| crystal | symmetry | system | experiment | method | remark | result |
|---|---|---|---|---|---|---|
| zinc-blende ZnS | - | uniaxial strain ε = +1% along [111] | unstrained ZnS (F-43m): static permittivity = 8.9 (300 K, oscillator fit to infrared reflectivity) | PBEsol | - | static relative permittivity 9.0 |
| PbB2SiO6 | R-3 | - | - | SevenNet-0 (machine-learned potential) | - | E_form -2.26 eV per atom |
| hexagonal lutetium disilicide | - | biaxially strained by +1.5% in the (0001) plane, cell otherwise fixed | - | r²SCAN | - | density of electronic states g(E) within roughly 0.2 eV on either side of the Fermi level 0.527 states/eV per atom; average Fermi velocity 7.361 10⁵ m/s; strain-induced change in total energy 5.986 meV per atom; average of the two in-plane principal stresses (tension taken as positive) 3.563 GPa |
| AlIn3O6 | R3 | - | - | SevenNet-l3i5+D3(BJ) (machine-learned potential) | - | E_form -1.97 eV per atom |
| Zn2SeTe | P-4m2 | +2% uniaxial deformation along [110], cell otherwise fixed | unstrained ZnSe0.5Te0.5 (alloy, F-43m): band gap = 2.12 eV | HSE06@PBE | - | calculated smallest direct gap 1.600 eV |
| SnNb3Se2S6 | - | free-standing 2D crystal | - | GFN1-xTB (tight binding) | - | density of electronic states g(E) within roughly 0.2 eV on either side of the Fermi level 0.852 states/eV per atom |
| Pd3PtSr2As4 | Cm | - | - | PBE | - | volume 20.7 Å³ per atom |
| CuAlO2 (cuprous aluminate) | P3m1 | - | - | rSCAN | - | calculated VBM–CBM gap 0.00 eV |
| NbTaS2Te2 | P-6m2 | biaxial ε_∥ = -3%, (0001) plane | - | PBE+D3(BJ) | - | unit cell dimension a 3.342 Å; unit-cell parameter c 12.72 Å; volumetric mass density 8.006 g/cm^3; mean NN distance 2.624 Å; shortest Te–X distance (X in the first shell) 2.778 Å; longest Te bond length in the first coordination shell 2.778 Å |
| SrTiO3 (STO) | Amm2 | at a pressure of 3 GPa | SrTiO3 (Pm-3m) at ambient pressure: band gap = 3.2 eV (powder, photoelectrochemical photocurrent spectrum) | HSEsol | - | calculated VBM–CBM gap 3.25 eV |
| Si2GeSn | P3m1 | at a pressure of 2 GPa | - | LDA+SOC | without LO-TO splitting | ω_max(Γ) 462 cm^-1 |
| Si7C | P-43m | biaxial ε_∥ = -1.5%, (001) plane | - | CHGNet 0.3.0 (machine-learned potential) | - | strain-induced change in total energy 1.796 meV per atom; average of the two in-plane principal stresses (tension taken as positive) -1.178 GPa |
| MoWS2Se2 | P-6m2 | - | - | PBE+D3(BJ) | - | softest optical mode frequency at q = 0 (negative if unstable) 32.60 cm^-1 |
| WNbS4 | P-6m2 | at a pressure of 1 GPa | - | optB88-vdW | - | density of electronic states g(E) within roughly 0.2 eV on either side of the Fermi level 0.434 states/eV per atom |
| Sc2GaAlN4 | Imm2 | - | - | PBEsol | - | hole conductivity effective mass (directional harmonic mean) 0.327 m_0 |
| Y2TaNbO8 | P2 | at 4 GPa | - | HSE06@PBE | - | calculated smallest direct gap 5.829 eV |
| In3Ga | Cmmm | at 2 GPa | - | PBE | - | volume 24.2 Å³ per atom |
| AlBiO3 | I4/mcm | - | - | SCAN | - | CBM effective mass 0.23 m_0 |
| BiMnO3 | R3 | - | - | r²SCAN | not the ground state | E_form -1.65 eV per atom |
| WSSe | P-3m1 | uniaxial strain ε = +2% along [11-20] | - | GFN1-xTB (tight binding) | - | hole conductivity effective mass (directional harmonic mean) 0.692 m_0; strain-induced change in total energy 3.920 meV per atom; uniaxial stress (+ tensile, − compressive) 3.415 GPa |
| GaInS2 | I4/mcm | initial space group I4/mcm | - | PET-OMAD-S (machine-learned potential) | doubtful: it includes the strain energy of another functional's geometry | ΔE (vs. P-6m2 phase) 23.05 meV per atom |
| YInScN3 | C2/m | - | - | PBE | - | CBM effective mass 0.30 m_0 |
| SiC (silicon carbide) | P63/mmc | - | - | PBEsol | - | density of electronic states g(E) within roughly 0.2 eV on either side of the Fermi level 0.117 states/eV per atom; ΔE (vs. R3m phase) 708.3 meV per atom |
| Ni3Sb | Pmmn | - | volume = 13.02 Å³/atom (diffraction) | MACE-MPA-0 (machine-learned potential) | - | volume 12.9 Å³ per atom |